When Au$_6$LaSi$_2$ (space group #123) ((001) in-plane biaxial strain of -0.8%) is calculated with r2SCAN+rVV10, the density of states within about 0.2 eV of the Fermi level is 0.352 states/eV per atom, the energy relative to the unstrained cell is 0.162 meV/atom and the mean in-plane stress, positive in tension is -0.190 GPa. When TaVGe (space group I4/mmm) is calculated with OFR2, the density of states within about 0.2 eV of the Fermi level is 0.602 states/eV per atom. We ran GGA-PBEsol on Al$_2$B$_2$NP$_3$ (space group #156) (-1% [11-20] uniaxial strain) and found that its density of states within about 0.2 eV of the Fermi level is 0.152 states/eV per atom, its energy relative to the unstrained cell is 0.973 meV/atom and its uniaxial stress, positive in tension is -2.304 GPa. We ran r2SCAN meta-GGA on Cu$_2$Pt$_3$Rh$_2$ (space group #160) (at 4 GPa) and found that its density of states within about 0.2 eV of the Fermi level is 1.190 states/eV per atom. When LiNi2As2 (space group I4/mmm) is calculated with rSCAN, the density of states within about 0.2 eV of the Fermi level is 0.542 states/eV per atom. We ran OFR2 on CuO (space group #12) and found that its density of states within about 0.2 eV of the Fermi level is 0.506 states/eV per atom and its mean Fermi velocity is 2.549 10⁵ m/s. When CdMnS$_2$ (space group #115) (lattice fixed to that of MnCoS$_2$) is calculated with r2SCAN meta-GGA, the density of states within about 0.2 eV of the Fermi level is 0.148 states/eV per atom, the spin polarisation near the Fermi level is -25.47 % and the largest spin moment on one atom is 4.070 μB. We ran N12 on CoRu$_9$ (space group #187) and found that its density of states within about 0.2 eV of the Fermi level is 0.911 states/eV per atom, its spin polarisation near the Fermi level is -3.84 % and its largest spin moment on one atom is 1.072 μB. In the lab, unstrained Pb2FeTaO6 (alloy, R3m) shows an ordered moment of 3.08 μB (for Fe, 10 K, neutron powder diffraction). We ran GGA-PBEsol on Pb2FeTaO6 (space group P4/mmm) (-3.6% biaxial strain in the (110) plane, other dimensions held) (remark: not the ground state) and found that its density of states within about 0.2 eV of the Fermi level is 0.301 states/eV per atom, its spin polarisation near the Fermi level is -60.35 % and its largest spin moment on one atom is 2.256 μB. When MnFe2Si (space group Fm-3m) (+3% biaxial strain in the (001) plane) is calculated with LDA+SOC, the density of states within about 0.2 eV of the Fermi level is 0.834 states/eV per atom, the largest spin moment on one atom is 2.293 μB and the largest orbital moment on one atom, in size is 0.018 μB. We ran N12 on VFe5 (space group Cmmm) (remark: doubtful) and found that its density of states within about 0.2 eV of the Fermi level is 0.772 states/eV per atom, its spin polarisation near the Fermi level is 11.62 % and its largest spin moment on one atom is 2.145 μB. When Cu$_7$Nb (space group #225) ((001) in-plane biaxial strain of +1.6%) is calculated with OFR2 (remark: doubtful), the density of states within about 0.2 eV of the Fermi level is 0.560 states/eV per atom and the largest spin moment on one atom is 0.925 μB.